Crystal, Symmetry, Method, Remark, Net magnetic moment [μB/atom], experiment
orthorhombic PdRhCaSi, "Cmcm, No. 63", DFT (r2SCAN), -, 0.00, -
cubic V₂MnO₄, "Fd3̄m, No. 227", DFT (r2SCAN), the magnetic order is undecided, 0.43, saturation moment per atom = 0.293 μB (spinel)
Mg27Cd8SnTe36, P-4m2, HSEsol, -, 0.00, -
hexagonal Hg₂Fe₃Th, "P6/mmm, No. 191", DFT (r2SCAN), -, 0.00, -
orthorhombic Si₄SeS₇, "Cccm, No. 66", r²SCAN+rVV10, -, 0.00, -
orthorhombic InScCu₂Ba₃O₅Te₂, "Cmce, No. 64", hybrid DFT (HSE06), -, 0.00, -
trigonal AlZnPSe, "P3m1, No. 156", r²SCAN+rVV10, -, 0.00, -
tetragonal Sr₄Sb₂Te, "I4̄2d, No. 122", r²SCAN+rVV10, -, 0.00, -
orthorhombic AlZr₂Si₃, "Amm2, No. 38", DFT (r2SCAN), -, 0.00, -
monoclinic PbGe₁₅O₃₂, "C2, No. 5", r²SCANh, -, 0.00, -
monoclinic Ga₁₆Ca₇SiSe₁₆S₁₆, "P2, No. 3", r²SCANh, -, 0.00, -
cubic Co₄Ca₃Si₄, "I4̄3m, No. 217", DFT (r2SCAN), -, 0.00, -
Cr3Si4, I4/mmm, DFT (r2SCAN), -, 0.00, -
hexagonal CsC₉, "P6₃/mmc, No. 194", DFT (r2SCAN), -, 0.00, -
trigonal GaMg₁₅Ca₇LiO₂₄, "P3m1, No. 156", PBE0, -, 0.00, -
rhombohedral Y₄TlNa₃Se₂S₆, "R3̄m, No. 166", DFT (r2SCAN), -, 0.00, -
triclinic Pr₈V₄O₃₁As₄Se, "P1, No. 1", DFT (r2SCAN), 4f moments left out, 0.00, -
rhombohedral GaAcO₃, "R3̄c, No. 167", r²SCAN+U, -, 0.00, -
monoclinic Mo₃NbO₁₁, "P2₁/m, No. 11", r²SCAN+U+rVV10, the magnetic order is undecided, 0.07, -
rhombohedral Hf₃CO, "R3m, No. 160", DFT (r2SCAN), -, 0.00, -
rhombohedral WNbHf₂C₄, "R3̄m, No. 166", DFT (r2SCAN), -, 0.00, -
HfPt5In, P4/mmm, DFT (LDA), -, 0.00, -
Cr8Ni3Al, C2/m, DFT (r2SCAN), -, 0.02, -
orthorhombic AlGa₃In₂As₆, "Pmn2₁, No. 31", r²SCAN+rVV10, -, 0.00, -
rhombohedral TaSrN₂, "R3̄m, No. 166", DFT (r2SCAN), -, 0.00, -
orthorhombic Ta₂SrO₆, "Aea2, No. 41", hybrid DFT (HSE06), -, 0.00, -
rhombohedral Pt₃Co, "R3̄m, No. 166", DFT (r2SCAN), -, 0.75, Co0.25Pt0.75 (Pm-3m): saturation moment per atom = 0.7 μB
rhombohedral InScO₂, "R3̄m, No. 166", DFT (r2SCAN), -, 0.00, -
Pm8Al3N6, P21/m, DFT (r2SCAN), 4f moments left out, 0.00, -
Hf5Ga2C3, R-3m, DFT (r2SCAN), -, 0.00, -
monoclinic Sr₂PtO₂H₂S₂, "C2/m, No. 12", hybrid DFT (HSE06), -, 0.00, -
cubic Ir₇Mg₄Ge₆, "Im3̄m, No. 229", DFT (r2SCAN), -, 0.00, -